We ran PBEsol0 on orthorhombic Ge3Si7 (space group Imm2, #44) (P = 4 GPa) and found that its theoretical lowest direct band-gap energy E_dir is 1.510 eV.

We ran PBE on rhombohedral TaNb6C7 (space group R-3m, #166) and found that its ΔH_f is -0.62 eV atom⁻¹.

When monoclinic tantalum(V) oxide (Ta2O5) (space group Cm, #8) ([010], [001] shear strain component = +3%) is calculated with MACE-MPA-0 (machine-learned potential), the strain energy per atom is 1.823 meV/atom and the shear stress is 1.483 GPa.

When Rh2O3(II)-type indium sesquioxide (-1.5% (100) biaxial strain) is calculated with PBE, the longest In–neighbour distance in the first coordination sphere is 2.372 angstrom and the ε_⊥ (normal to the (100) plane) is 1.710 %.

We ran PBE on trigonal CaGaGeH (space group P3m1, #156) (-1% (0001) biaxial strain) (remark: doubtful) and found that its mean nearest-neighbour distance is 2.093 angstrom.

We ran r²SCAN on Co4HfZrSi4 (space group C2/m) (-1% biaxial strain in the (010) plane) and found that its volume is 13.0 Å³/atom.

We ran r²SCAN on Sr2BiFeO6 (space group Fm-3m) (remark: not the ground state) and found that its volume is 13.3 Å³/atom.

When a sheet of VMoSeTe3 is calculated with PBE, the density of states N(E) averaged over approximately E_F ± 0.2 eV is 0.628 states/eV per atom, the spin polarization near the Fermi level is -16.17 % and the largest local magnetic moment (spin contribution) is 0.492 μB.

When tetragonal TaW (space group P4/nmm, #129) is calculated with PBE, the calculated density is 17.73 g cm⁻³, the mean nearest-neighbour distance is 2.786 angstrom, the length of lattice vector a is 3.227 angstrom, the c is 6.562 angstrom and the average of the 8 shortest interatomic distances from the W site is 2.786 angstrom.

We ran rSCAN on B1 lead sulphide (P = 6 GPa) and found that its volume is 24.3 Å³/atom. In the lab, PbS (Fm-3m) at ambient pressure shows a volume of 25.98 Å³/atom (200 K, diffraction).

We ran PET-OMat-S (machine-learned potential) on orthorhombic MgMn2Se3 (space group Cmcm, #63) and found that its Hill shear modulus is 25.31 GPa, its VRH Young's modulus is 63.81 GPa, its ν (Hill average) is 0.260, its v_L (polycrystal) is 3.953 km s⁻¹, its transverse elastic wave velocity in the polycrystal is 2.250 km s⁻¹ and its elastic Debye temperature θ_D is 271.9 K.

When orthorhombic boron nitride (BN) (space group Fmm2, #42) is calculated with PET-OMAD-S (machine-learned potential) (remark: doubtful: it includes the strain energy of another functional's geometry), the energy per atom referenced to the P63/mmc structure is -4.76 meV/atom.